Calculated properties

Calculations on LaYPd2Ga2 (space group P-3m1) with r²SCAN yield an atomic volume of 21 Å3/atom.
With r²SCAN, we obtain for Ti3TaRh2 (space group P4/mmm) an atomic volume of 16 Å3/atom.
Calculations on Y2Pt4CuAl3 (space group P-4m2) with r²SCAN yield an atomic volume of 18 Å3/atom.
With r²SCAN, we obtain for rhombohedral TlAlO2 (space group R32) an atomic volume of 15 Å3/atom. As measured, TlAlO2 (R-3m) has a volume of 14.90 Å³/atom (diffraction).
With r²SCAN, we obtain for orthorhombic Mg5Sn3 (space group Cmmm) an atomic volume of 24 Å3/atom.
Calculations on triclinic Gd6CoCl10 (space group P-1) with r2SCAN+rVV10 yield an atomic volume of 28 Å3/atom.
Calculations on triclinic C12H10Br4Hg2N4 (space group P-1) with r2SCAN+rVV10 yield an atomic volume of 14 Å3/atom. In experiments on it, the volume is 13.71 Å³/atom (100 K, diffraction).
With r2SCAN+rVV10, we obtain for tetragonal Pb2CuO2Cl2 (space group I4/mmm) an atomic volume of 18 Å3/atom.
With r²SCAN, we obtain for orthorhombic Ca2Pt6BP (space group Pmmn) an atomic volume of 17 Å3/atom.
With r²SCAN, we obtain for tetragonal RaMoO4 (space group I41/a) an atomic volume of 18 Å3/atom.
Calculations on triclinic CmBr4 (space group P-1) with r2SCAN+rVV10 yield an atomic volume of 33 Å3/atom.
Calculations on tetragonal Cs4AuSF (space group I4mm) with r2SCAN+rVV10 yield an atomic volume of 38 Å3/atom.